DFT results

crystal	space group	case	measured	functional	result
monoclinic NbS2Cl2	C2/m, No. 12	uniaxial strain ∥ [001]: -3.6%, transverse dimensions constant	-	GGA-PBE	direction-averaged hole mass m_h (harmonic mean) 1.968 m_e
tetragonal Sr2TiRuO6	I4/m, No. 87	-	-	GGA-PBE	total magnetic moment per atom 0.2 μB/atom
Rb3NbO8	I-42m	-1% biaxial strain in the (100) plane	-	GGA-PBE	conduction-band effective mass 2.25 m_e
orthorhombic AlB7As8	Pmm2, No. 25	-	-	r2SCAN+D4	theoretical VBM–CBM gap 0.6 eV
cubic iron monoxide	F-43m, No. 216	lattice parameters set to FeN values	-	DFT-LDA	⟨d_NN⟩ 1.793 angstrom; mean distance d_avg of the 4 nearest atoms from the O site 1.793 angstrom
cubic caesium lead fluoride	Pm-3m, No. 221	-	volume = 22.12 Å³/atom (diffraction)	CHGNet 0.3.0 (machine-learned potential)	atomic volume 24 Å3/atom
monoclinic RuPtAg2Al8	C2, No. 5	-	-	revPBE	E_f -0.2 eV per atom
rhombohedral lithium bismuthate	R-3c, No. 167	-	LiBiO3 (Pccn): band gap = 1.63 eV	GW (G₀W₀@PBE)	theoretical VBM–CBM gap 1.2 eV